Computed values

| compound | symmetry | functional | remark | result | measured |
|---|---|---|---|---|---|
| monoclinic GdNaS₂ | C2/m, no. 12 | DFT (r2SCAN) | the magnetic order is undecided | maximum magnetic moment on an individual atom 6.97 μ_B; net magnetization 0.30 T; min(E_non-FM) − E_FM -3 meV per magnetic atom | GdNaS2 (R-3m): saturation moment per atom 1.8 μB (powder, 0.5 K, SQUID magnetometry) |
| tetragonal BiCa₂₆S₂₇ | I4/mmm, no. 139 | DFT (r2SCAN) | the magnetic order is undecided | maximum magnetic moment on an individual atom 0.29 μ_B; net magnetization 0.01 T | - |